We ran GW (G0W0 from HSE06) on ordered Si₀.₅Sn₀.₅ (#82) and found that its calculated band gap is 0.95 eV.
We ran GGA-PBEsol on Sr4AsBr5 (C2/m) and found that its orientationally averaged effective hole mass (harmonic average) is 0.693 m₀, its arithmetic mean of the Voigt and Reuss shear moduli is 9.86 GPa, its aggregate Young's modulus Y (VRH) is 24.73 GPa, its Voigt-Reuss-Hill Poisson ratio ν_VRH is 0.254 and its longitudinal sound velocity vl (polycrystalline) is 2.781 km/s.
We ran PBEsol+SOC on C10H8Cl2CuI2N2 (P-1) (+1% uniaxial strain along [100]) and found that its magnetic moment per atom is 0.04 Bohr magnetons per atom.
When HfPbO3 (perovskite, Pbam) at ambient pressure is measured, the band gap is 3.4 eV (optical measurement). We ran GW (G0W0 from r²SCAN) on HfPbO₃ (#87) (under 5 GPa pressure) and found that its calculated band gap is 3.18 eV.
When TlIn₃Pt₄ (#69) is calculated with GGA-PBEsol, the bulk modulus is 147 GPa.
When ordered TiPdCuGa₀.₅Al₀.₂₅In₀.₂₅ (#121) is calculated with r²SCAN, the electronic density of states near the Fermi level (within about 0.4 eV) is 0.457 states/eV per atom.
We ran AM05 on BaCu6As2 (P4/mmm) (remark: doubtful: it includes the strain energy of another functional's geometry) and found that its formation energy from the elements is -0.27 eV/atom.
When TaSiGe (#151) is calculated with r²SCAN+SOC, the electronic density of states near the Fermi level (within about 0.2 eV) is 0.324 states/eV per atom.
We ran GGA-PBEsol on ordered Hf₀.₅Zr₀.₅Fe₂ (#216) and found that its formation energy from the elements is -0.34 eV/atom.
When CsCl-type InLa is calculated with WC, the calculated band gap is 0.00 eV.
We ran PET-MAD-S 1.6 (machine-learned potential) on IrNTe (P21/c) (remark: without LO-TO splitting) and found that its highest phonon wavenumber at q = 0 (without LO–TO splitting) is 573 1/cm.
When Mg₂SiS₄ (#164) (+2% [112̄0] uniaxial strain, lateral dimensions fixed) is calculated with SCAN+rVV10, the orientationally averaged effective hole mass (harmonic average) is 1.863 m₀.
When TiLiTl₂Cl₆ (#164) is calculated with SevenNet-0 (machine-learned potential) (remark: without LO-TO splitting), the highest phonon wavenumber at q = 0 (without LO–TO splitting) is 306 1/cm.
When GaZnTi₆ (#200) is calculated with SOGGA, the electronic density of states near the Fermi level (within about 0.2 eV) is 0.795 states/eV per atom.
When Sn₂LaKO₆ (#123) is calculated with HSE06@PBE, the calculated Eg (direct) is 3.754 eV.
When Nb6MnTl (Pm-3) is calculated with GGA-PBEsol (remark: without LO-TO splitting), the highest phonon wavenumber at q = 0 (without LO–TO splitting) is 280 1/cm.
We ran DFT-LDA on NbSi (Cmmm) and found that its electronic density of states near the Fermi level (within about 0.2 eV) is 0.515 states/eV per atom and its avg. Fermi velocity vF is 7.260 10⁵ m/s.
When Na₃Ba₃Sb₂Bi (#189) (under +1.2% shear between [112̄0] and [0001]) is calculated with GGA-PBEsol, the electron effective mass is 0.17 m₀.
When Al₅Pt₃Ti (#44) is calculated with MS2, the electronic density of states near the Fermi level (within about 0.2 eV) is 0.568 states/eV per atom.
We ran r²SCAN on AgScCs₂F₆ (#225) and found that its electron effective mass is 0.60 m₀.
When Pb₂SnS₃ (#164) is calculated with MACE-MPA-0 (machine-learned potential), the volume per atom is 26.5 Å³ per atom.
We ran r²SCAN+D3(BJ) on ordered Sc₂Se₁.₅Te₁.₅ (#166) (biaxially strained by +0.75% in the (0001) plane) and found that its orientationally averaged effective hole mass (harmonic average) is 0.340 m₀, its E_strain is 0.898 meV/atom and its average in-plane normal stress (+ tensile, − compressive) is 0.787 GPa.
When C4H4Cl2 (P-1) (at 4.5 GPa) is calculated with HSE06+D3, the electron effective mass is 0.79 m₀.
When Pd4Cu (I4/m) is calculated with DFT-LDA, the electronic density of states near the Fermi level (within about 0.2 eV) is 1.677 states/eV per atom.
When ScSiSe₃ (#162) (in the ScSiTe₃ lattice) is calculated with HSE06+D3, the elastic stiffness coefficient c33 is 1.54 GPa, the elastic stiffness coefficient c44 is 3.87 GPa and the Voigt-Reuss-Hill Poisson ratio ν_VRH is 0.073.
We ran DFT-LDA on PdFeF₆ (#148) and found that its magnetic moment per atom is 0.50 Bohr magnetons per atom.
When GaCu₂AgS₄ (#31) (-3% [001] uniaxial strain) is calculated with r²SCAN, the electronic density of states near the Fermi level (within about 0.4 eV) is 0.678 states/eV per atom, the E_strain is 5.401 meV/atom and the σ_uniaxial (tensile > 0) is -2.934 GPa.
We ran GGA-PBEsol on Ti₃Si (#223) (in the V₃Si lattice) and found that its electronic density of states near the Fermi level (within about 0.2 eV) is 1.099 states/eV per atom, its elastic stiffness coefficient c11 is 437.9 GPa and its elastic stiffness coefficient c44 is 76.24 GPa.
We ran r²SCAN on PtTi₂Zr (#40) (in the Ti₂VPt lattice) and found that its mean nearest-neighbour distance is 2.517 Å and its average distance from the Zr site to its 14 nearest neighbors is 2.878 Å.
We ran DD-RSH-CAM on LiNbO3-type ZnGeO₃ and found that its calculated band gap is 4.92 eV.
Experimentally, unstrained CrB2 (P6/mmm) has a volume of 7.82 Å³/atom (diffraction). We ran GGA-PBEsol on AlB2-type CrB₂ (#191) (+0.5% [0001] uniaxial strain) and found that its volume per atom is 7.5 Å³ per atom.
We ran HSE12s on NiCu₃Ti₂ (#65) (in the Ti₂Cu₃Al lattice) (remark: doubtful: it relaxed to a cell whose proportions differ from the given one's by over 8%) and found that its magnetic moment per atom is 0.66 Bohr magnetons per atom.